Compound; Space group; Case; Functional; Average volume per atom [Å^3/atom]; measured
CoNi₃Si₈; No. 47; uniaxial [001] strain of +3.6%; MACE-MPA-0 (machine-learned potential); 13.5; -
CsK₂Ni₂F₇; No. 139; -; PBE+U; 15.6; -
TaWSe4; P-3m1; +1% biaxial strain in the (0001) plane; rev-vdW-DF2; 21.7; -
beta-strontium disilicide; -; -; CHGNet 0.3.0 (machine-learned potential); 23.3; volume = 22.63 Å³/atom (diffraction)
barium fluorohydride; No. 216; -; PET-MAD-S 1.6 (machine-learned potential); 20.1; -
molybdic oxide; No. 63; -; LDA; 11.9; MoO3 (Pnma): volume = 12.69 Å³/atom (diffraction)
cubic boron nitride; -; -; GFN1-xTB (tight binding); 5.9; volume = 5.91 Å³/atom (diffraction)
t-zirconium oxide; -; under 4 GPa; PBEsol; 10.9; ZrO2 (P42/nmc) at ambient pressure: volume = 11.16 Å³/atom (diffraction)
La2RuAlO6; P4/mmm; at 4.5 GPa; PBEsol; 11.2; -
TiSi₂C₃; No. 186; -; PBE; 11.4; -
rubidium hexafluoroarsenate(V); No. 148; -; CHGNet 0.3.0 (machine-learned potential); 18.5; -
Sn₃Si₄Ge₇; No. 160; -0.8% (0001) biaxial strain; PET-MAD-S 1.6 (machine-learned potential); 24.2; -
hunchunite (Au₂Pb); -; -; PET-OMat-S (machine-learned potential); 22.2; volume = 20.75 Å³/atom (diffraction)
HfW₂VO₈; No. 10; -; PBEsol; 11.3; -
Mg₂Sn₂STe₃; No. 47; +4.5% (001) biaxial strain; PBEsol; 28.4; -
B₅P₃Sb₂; No. 160; -; PBEsol; 14.0; -
Sc₂AgSn; No. 216; -; PBE; 21.9; -
ordered ZnS₀.₇₅Se₀.₂₅; No. 156; uniaxial [0001] strain of +2%; PET-MAD-S 1.6 (machine-learned potential); 20.6; -
beta-tantalum metal; No. 136; -; PBEsol; 18.1; Ta (P-421m): volume = 18.44 Å³/atom (295 K, diffraction)
rock-salt InN; Fm-3m; -; LDA; 12.4; InN (P63mc): volume = 15.39 Å³/atom (diffraction)
K₂Mg₃Ga₃; No. 160; -; PET-MAD-S 1.6 (machine-learned potential); 23.3; -
YGa₂Al₃N₆; No. 156; +3% (11-20) biaxial strain; PET-OMAD-S (machine-learned potential); 12.4; -
ordered AlAs₀.₅Sb₀.₅; No. 115; -; LDA; 25.3; -
ordered Sn₀.₅Ge₀.₅O₂; No. 30; -; rigid-ion Morse (force field); 10.6; -